Simulation summary

When Cs3NaMoWO8 (P3m1) ((0001) biaxial strain, ε = +1%) is calculated with vdW-DF3-opt1, the strain energy per atom is 0.472 meV atom⁻¹ and the half-trace of the in-plane stress tensor (compression negative) is 0.665 GPa.
We ran MACE-MPA-0 (machine-learned potential) on ZnAc2O4 (I4/mmm) (remark: without LO-TO splitting) and found that its top zone-centre optical mode is 571 cm^-1.
We ran r²SCAN+D3(BJ)-ATM on LiNb3O8 (lithium triniobate) (Cm) and found that its computed bandgap is 2.77 eV. When LiNb3O8 (P21/c) is measured, the band gap is 3.89 eV (powder, optical absorption edge).
When YAgGa (P63/mmc) is calculated with MS-PBEl, the ΔHf is -0.59 eV atom⁻¹.
We ran PBEsol on V6InSb (Pm-3) (remark: without LO-TO splitting) and found that its top zone-centre optical mode is 265 cm^-1.
When alpha-quartz silica ((0001) biaxial strain, ε = -2%) is calculated with PBEsol, the cell volume per atom is 12.4 Å³ per atom. In experiments on unstrained SiO2 (P3221), the volume is 12.55 Å³/atom (diffraction).
When Y3HfO (Pm-3m) is calculated with PBEsol+SOC, the electronic density of states near the Fermi level (within about 0.2 eV) is 1.185 states/eV per atom.
We ran PBEsol on ordered Ge0.25Sn0.625Si0.125 (Cmm2) and found that its electronic density of states near the Fermi level (within about 0.2 eV) is 0.117 states/eV per atom.
We ran r²SCAN on ordered In0.5Al0.5P (P3m1) (uniaxial strain ε = -1.5% along [0001]) and found that its strain averaged over the two transverse directions is 0.320 %.
When TaPtSe3Te (Cm) ((100) biaxial strain, ε = -1.2%) is calculated with rVV10, the cell volume per atom is 24.1 Å³ per atom.
When L10 AuCu (P4/mmm) is calculated with HSE06, the ΔHf is -0.09 eV atom⁻¹. Experimentally, it has a formation enthalpy of -18 kJ/mol (at 320 K, by liquid tin solution calorimetry).
When wurtz-stannite Ag2ZnSiS4 ((001) biaxial strain, ε = +2%) is calculated with r²SCAN, the static dielectric constant κ is 8.8.
We ran HSE06 on HfPbSi2CGe3 (Cm) and found that its computed bandgap is 0.00 eV.
We ran MS0 on Rb3KNa4S4 (I4mm) and found that its cell volume per atom is 27.2 Å³ per atom.
We ran PET-OMat-S+D3(BJ) (machine-learned potential) on CdIn2GeSbAs3 (Cm) and found that its ΔHf is -0.05 eV atom⁻¹.
When InAlB2N4 (I-42m) is calculated with PBEsol, the isotropic shear modulus μ (Hill approximation) is 141.3 GPa, the Hill Young's modulus EH is 354.4 GPa, the elastic tensor component C11 is 353.8 GPa, the elastic tensor component C12 is 176.3 GPa and the elastic tensor component C13 is 165.0 GPa.
We ran r²SCAN on CsPbBr3 (cesium lead bromide) (R-3c) ((0001) biaxial strain, ε = +3%) and found that its min. optical phonon freq. at Γ (imag. as negative) is 12.51 cm^-1.
When Ca4Cd2SbAsBi2 (Cm) (on the lattice of Ca4Zn2SbAsBi2) is calculated with PET-MAD-S 1.6 (machine-learned potential) (remark: without LO-TO splitting), the top zone-centre optical mode is 251 cm^-1.
We ran PBEsol on Ti6TaSiC4 (P-6m2) and found that its min. optical phonon freq. at Γ (imag. as negative) is 29.47 cm^-1.
When MoCo2B4 (Immm) is calculated with LDA, the electronic density of states near the Fermi level (within about 0.2 eV) is 0.267 states/eV per atom.
We ran r²SCAN+SOC on ScSnTe (P4/nmm) and found that its cell volume per atom is 25.3 Å³ per atom.
When ordered ZnS0.25Se0.75 (P3m1) (1.5 GPa) is calculated with PBEsol, the min. optical phonon freq. at Γ (imag. as negative) is 42.09 cm^-1.
We ran rVV10 on AuC2N3 (Cmcm) (remark: without LO-TO splitting) and found that its top zone-centre optical mode is 2349 cm^-1.
We ran HSEsol on MgPtPdSn (F-43m) (same cell size and shape as MgPtPdAl) and found that its computed bandgap is 0.00 eV.
We ran r²SCAN on Ti5Cu (P4/mmm) and found that its electronic density of states near the Fermi level (within about 0.2 eV) is 1.097 states/eV per atom, its isotropically averaged Drude plasma energy is 3.560 eV, its intraband plasma frequency ωp (E ∥ ab) is 3.710 eV, its unscreened plasma frequency along c is 3.237 eV, its ρ × λ (directional average) is 11.46 10⁻¹⁶ Ω m² and its basal-plane ρλ is 10.28 10⁻¹⁶ Ω m².
When CdO (Fm-3m) is calculated with TM, the electronic density of states near the Fermi level (within about 0.2 eV) is 0.242 states/eV per atom and the Fermi velocity averaged over the Fermi surface is 2.190 10⁵ m/s.
We ran HSE06 on Be3MgSeTe3 (R3m) (uniaxial strain ε = -2.4% along [0001]) and found that its computed lowest direct bandgap is 2.551 eV, its strain energy per atom is 5.011 meV atom⁻¹ and its applied uniaxial stress (σ > 0 for tension) is -2.848 GPa.
When Ca3Ga2O6 (I4/mmm) (6 GPa) is calculated with LDA, the cell volume per atom is 11.5 Å³ per atom.
When CoMo3 (Immm) (uniaxial strain ε = +1% along [001]) is calculated with r²SCAN, the magnetization M is 0.54 μ_B/atom.
When CsIn4I5 (I4/m) is calculated with LDA, the mh* (harmonic average over directions) is 0.510 m0.
When Zr4Ta4SiGe3 (Amm2) is calculated with LDA, the electronic density of states near the Fermi level (within about 0.4 eV) is 0.513 states/eV per atom.
When Ba2MgCdZn2Se6 (C2/m) (+1.6% biaxial (010) strain at constant perpendicular cell length) is calculated with DD-RSH-CAM, the computed bandgap is 3.24 eV.